DFT results

Ta4Te7S (Pm), (001) biaxial strain, ε∥ = +4.5%, ε⊥ = 0
functional: TASK
theoretical bandgap energy: 0.00 eV

ScNaV2O7 (C2)
functional: mBJ
theoretical bandgap energy: 3.98 eV

C22H17N (C2), external pressure of 1 GPa
functional: non-SCC DFTB+LJ (tight binding)
theoretical bandgap energy: 3.57 eV

CdHg3MgTe5 (R3m), external pressure of 1.5 GPa
functional: mTASK
theoretical bandgap energy: 0.53 eV

Mo2Re2S3Te5 (P3m1)
functional: r2SCAN meta-GGA
theoretical bandgap energy: 0.00 eV

TaMoRuCo4Rh (Amm2), ε = +3% along [100], all other strain components zero
functional: HSE06 hybrid DFT
theoretical bandgap energy: 0.00 eV

Cr2FeNi3 (P4/mmm)
functional: HSE06 hybrid DFT
theoretical bandgap energy: 0.00 eV

YNi2Mg3 (P6/mmm)
functional: HSE06 hybrid DFT
theoretical bandgap energy: 0.00 eV

AlCu5 (P2/m)
functional: HSE12s
theoretical bandgap energy: 0.00 eV

K2TeBr6 (I4/m)
functional: DFT-LDA
theoretical bandgap energy: 2.24 eV
experiment: K2TeBr6 (P21/c): optical gap 2.17 eV (optical)

Sr3Bi2Se4Te2 (R-3m)
functional: HLE17
theoretical bandgap energy: 1.22 eV

MgZnPb2P4O16 (C2/m), at the lattice parameters of MgZnSn2P4O16
functional: HSE06 hybrid DFT
theoretical bandgap energy: 2.78 eV